ScPt5Sn2 in I4/mmm, tetragonal / r2SCAN / mean atomic volume 17.1 A^3/atom
RePd12 in Im-3, cubic / r2SCAN-L / mean atomic volume 15.8 A^3/atom
WCo7 in Fm-3m, cubic, -1% (001) biaxial strain / PBEsol / mean atomic volume 10.8 A^3/atom
V4Co5P5 in I-4, tetragonal / PET-OMat-S (machine-learned potential) / mean atomic volume 13.3 A^3/atom
Ni5GeSi in P4/mmm, tetragonal / PET-OMat-S (machine-learned potential) / mean atomic volume 11.8 A^3/atom
Mg8SSe7 in P3m1 / r2SCAN / mean atomic volume 25.7 A^3/atom
MgCu2-type lanthanum dialuminide / PBEsol / mean atomic volume 21.8 A^3/atom
delta-vanadium nitride, under 12 GPa pressure / PBEsol / mean atomic volume 8.2 A^3/atom [lab value: VN (Fm-3m) at ambient pressure: volume = 8.82 Å³/atom (293 K, diffraction)]
InGa3NSb3 in P3m1 / r2SCAN-L / mean atomic volume 26.2 A^3/atom
AuRhO2 in P63/mmc, hexagonal / LAK / mean atomic volume 13.5 A^3/atom
orthorhombic cesium lead bromide, -0.8% [010] uniaxial strain / r2SCAN / mean atomic volume 38.4 A^3/atom [lab value: unstrained CsPbBr3 (Pnma): volume = 39.66 Å³/atom (293 K, diffraction)]
La3TiAl2O9 in P-3m1, trigonal, -1.5% (11-20) biaxial strain / r2SCAN / mean atomic volume 11.1 A^3/atom